Simulation summary

Task: estimate the r2SCAN+rVV10 result for spinel cadmium chromium sulfide (Fd-3m, No. 227).
Answer: average volume per atom 19 A^3/atom
As measured, it has a volume of 19.05 Å³/atom (diffraction).

Q: What does SCAN give for russellite bismuth tungstate?
A: The calculated bandgap energy is 2.7 eV.

Q: What does revPBE+D3 give for S4Sc2Zn thiospinel?
A: The average volume per atom is 20 A^3/atom.

Task: estimate the PBE0 result for zircon-type scandium phosphate.
Answer: average volume per atom 10 A^3/atom
Experiment gives ScPO4 (I41/amd) a volume of 10.50 Å³/atom (diffraction).